Computed values

Crystal	Space group	Case	measured	Functional	Result
monoclinic Ge3Se2SnTe2	C2/m	-	-	DFT-PBEsol	cell parameter a 13.70 angstrom; b-axis length 4.126 angstrom; c-axis length 7.130 angstrom; D_calc 6.271 g/cm3; mean NN distance 2.849 angstrom; β angle of the conventional unit cell 100.0 deg
hexagonal STeW	P6_3mc	-	-	r2SCAN+D3(BJ)	cell parameter a 3.343 angstrom; c-axis length 13.16 angstrom; D_calc 8.961 g/cm3; mean NN distance 2.522 angstrom
tetragonal lanthanum aluminum oxide	I4/mcm	(001) plane strained biaxially by +3%	unstrained LaAlO3 (perovskite, R-3c): density = 6.532 g/cm³ (from unit-cell volume)	DFT-PBE	cell parameter a 5.549 angstrom; c-axis length 7.510 angstrom; D_calc 6.144 g/cm3; mean NN distance 2.049 angstrom; shortest Al–X distance (X in the first shell) 1.877 angstrom; maximum first-shell Al–neighbour separation r_max 1.980 angstrom
calcite-type gallium borate	-	(0001) plane strained biaxially by -2.4%	unstrained GaBO3 (R-3c): a = 4.571, c = 14.192 Å (single crystal, 293 K, single-crystal X-ray diffraction)	DFT-r2SCAN	cell parameter a 4.472 angstrom; c-axis length 14.49 angstrom; D_calc 5.102 g/cm3; mean NN distance 1.487 angstrom; shortest Ga–X distance (X in the first shell) 1.970 angstrom; maximum first-shell Ga–neighbour separation r_max 1.970 angstrom
rhombohedral Ca4O6Pd	R-3c	(0001) plane strained biaxially by -1.2%	-	DFT-r2SCAN	cell parameter a 9.187 angstrom; c-axis length 11.31 angstrom; D_calc 4.373 g/cm3; mean NN distance 2.158 angstrom; shortest Pd–X distance (X in the first shell) 2.018 angstrom; maximum first-shell Pd–neighbour separation r_max 2.018 angstrom
trigonal N3NbTi2	P-3m1	(0001) plane strained biaxially by +1.6%	-	DFT-PBEsol	cell parameter a 3.056 angstrom; c-axis length 7.335 angstrom; D_calc 6.456 g/cm3; mean NN distance 2.131 angstrom; shortest N–X distance (X in the first shell) 2.115 angstrom; maximum first-shell N–neighbour separation r_max 2.191 angstrom
tetragonal CO2Ti2	I-4m2	pressure: 3 GPa	-	DFT-PBEsol	cell parameter a 3.258 angstrom; c-axis length 11.19 angstrom; D_calc 3.907 g/cm3; mean NN distance 1.870 angstrom; shortest C–X distance (X in the first shell) 2.026 angstrom; maximum first-shell C–neighbour separation r_max 2.026 angstrom
WMo3S7Se	P3m1	-1% biaxial strain in the (0001) plane	-	PBE+D3(BJ)	cell parameter a 3.134 angstrom; c-axis length 24.45 angstrom; D_calc 6.189 g/cm3; mean NN distance 2.406 angstrom; shortest Mo–X distance (X in the first shell) 2.388 angstrom; maximum first-shell Mo–neighbour separation r_max 2.509 angstrom
monoclinic yttrium scandate	P2/m	(001) plane strained biaxially by -0.5%	unstrained YScO3 (perovskite, Pnma): density = 4.931 g/cm³ (from unit-cell volume)	DFT-PBE	cell parameter a 5.773 angstrom; b-axis length 3.569 angstrom; c-axis length 6.100 angstrom; D_calc 4.807 g/cm3; mean NN distance 2.151 angstrom; shortest O–X distance (X in the first shell) 2.029 angstrom
monoclinic C4Hf3NZr2	Cm	-	-	DFT-PBEsol	cell parameter a 10.81 angstrom; b-axis length 3.261 angstrom; c-axis length 7.987 angstrom; D_calc 10.56 g/cm3; mean NN distance 2.288 angstrom; β angle of the conventional unit cell 119.5 deg
rhombohedral CGeHfSn	R3m	pressure: 1 GPa	-	DFT-PBEsol	cell parameter a 3.655 angstrom; c-axis length 20.92 angstrom; D_calc 7.859 g/cm3; mean NN distance 2.292 angstrom
C16 Al2Cu	-	-	a = 6.052, c = 4.87 Å (tetragonal), density = 4.36 g/cm³ (θ)	DFT-PBE	cell parameter a 6.046 angstrom; c-axis length 4.881 angstrom; D_calc 4.375 g/cm3; mean NN distance 2.535 angstrom; closest interatomic contact involving copper 2.440 angstrom
cubic BiCl6Rb2Tl	Fm-3m	-	-	DFT-PBEsol	cell parameter a 11.27 angstrom; D_calc 3.701 g/cm3; mean NN distance 2.971 angstrom
orthorhombic CoFe	Cmmm	pressure: 6 GPa	CoFe (wairauite, Pm-3m) at ambient pressure: density = 8.2 g/cm³	DFT-PBEsol	cell parameter a 2.764 angstrom; b-axis length 3.958 angstrom; c-axis length 3.926 angstrom; D_calc 8.875 g/cm3; mean NN distance 2.401 angstrom
orthorhombic CdPb3Te4	Imma	(100) plane strained biaxially by -0.8%	-	DFT-r2SCAN	cell parameter a 6.489 angstrom; b-axis length 6.440 angstrom; c-axis length 25.17 angstrom; D_calc 7.859 g/cm3; mean NN distance 3.073 angstrom; shortest Pb–X distance (X in the first shell) 3.120 angstrom
monoclinic Ge9Si3Sn4	Cm	(100) plane strained biaxially by -3%	-	DFT-PBE	cell parameter a 28.63 angstrom; b-axis length 4.053 angstrom; c-axis length 7.037 angstrom; D_calc 5.083 g/cm3; mean NN distance 2.475 angstrom; shortest Sn–X distance (X in the first shell) 2.553 angstrom
tetragonal Cl6CsLiPb2	P4/mmm	pressure: 4.5 GPa	-	DFT-PBE	cell parameter a 5.340 angstrom; c-axis length 10.97 angstrom; D_calc 4.073 g/cm3; mean NN distance 2.890 angstrom; shortest Pb–X distance (X in the first shell) 2.667 angstrom; maximum first-shell Pb–neighbour separation r_max 2.816 angstrom
orthorhombic BaNb5O16V	Amm2	-	-	PBE+U	cell parameter a 3.881 angstrom; b-axis length 10.55 angstrom; c-axis length 15.19 angstrom
Tl2Al2SSe3	P3m1	-	-	PBE+D3(BJ)	cell parameter a 3.868 angstrom; c-axis length 16.15 angstrom; D_calc 5.806 g/cm3; mean NN distance 2.555 angstrom; shortest Al–X distance (X in the first shell) 2.476 angstrom; maximum first-shell Al–neighbour separation r_max 2.643 angstrom
monoclinic Ga2In6S3Se5	Pm	-	-	PBE+D3(BJ)	cell parameter a 6.766 angstrom; b-axis length 3.896 angstrom; c-axis length 16.44 angstrom; D_calc 5.056 g/cm3; mean NN distance 2.522 angstrom; β angle of the conventional unit cell 90.63 deg
orthorhombic AlAuSeTe	Pmm2	pressure: 8 GPa	-	PBE+D3(BJ)	cell parameter a 3.973 angstrom; b-axis length 3.983 angstrom; c-axis length 5.198 angstrom; D_calc 8.690 g/cm3; mean NN distance 2.611 angstrom; shortest Te–X distance (X in the first shell) 2.695 angstrom
Zr2NbN3	I4/mmm	-	-	DFT-PBE	cell parameter a 3.204 angstrom; c-axis length 13.66 angstrom; D_calc 7.515 g/cm3; mean NN distance 2.236 angstrom; shortest Nb–X distance (X in the first shell) 2.266 angstrom; maximum first-shell Nb–neighbour separation r_max 2.294 angstrom
WMo3Te8	Pm	at 2 GPa	-	PBE+D3(BJ)	cell parameter a 6.277 angstrom; b-axis length 3.444 angstrom; c-axis length 13.00 angstrom; D_calc 8.851 g/cm3; mean NN distance 2.715 angstrom; shortest W–X distance (X in the first shell) 2.694 angstrom
hexagonal PtSiV	P6_3/mmc	(0001) plane strained biaxially by -1.5%	-	DFT-PBEsol	cell parameter a 4.140 angstrom; c-axis length 5.374 angstrom; D_calc 11.41 g/cm3; mean NN distance 2.489 angstrom; shortest Si–X distance (X in the first shell) 2.390 angstrom; maximum first-shell Si–neighbour separation r_max 2.742 angstrom